First-principles data

We ran HSE06 on ReO3F in Cmc21 and found that its computed lowest direct bandgap is 3.66 eV.
Experiment gives CdCl2 (R-3m) a band gap of 6.4 eV (single crystal, near-normal-incidence reflectance). Experiment gives CdCl2 (hexagonal, R-3m) a density of 4.05 g/cm³. When CdCl2 in P4/nmm is calculated with HSE06+D3, the computed lowest direct bandgap is 3.45 eV, the density ρ is 4.46 g/cm3 and the ΔE vs. competing phases is 146 meV/atom.
When Rb₂ZnO₂ in Ibam, orthorhombic is calculated with HSE06, the computed lowest direct bandgap is 3.57 eV.
When RbNaMg₂H₆ in P4/mmm, tetragonal is calculated with r2SCANh, the computed lowest direct bandgap is 4.54 eV and the density ρ is 2.17 g/cm3.
We ran HSE06 on NaTaN₂ in R-3m, rhombohedral and found that its computed lowest direct bandgap is 2.92 eV.
We ran HSE06 on CsKS₃ in Cmc2₁, orthorhombic and found that its computed lowest direct bandgap is 2.63 eV.
We ran HSE06 on KHf₂N₃ in P-3m1, trigonal and found that its computed lowest direct bandgap is 3.56 eV.
We ran HSE06 on BaV₂O₆ in P-31m, trigonal and found that its computed lowest direct bandgap is 3.14 eV.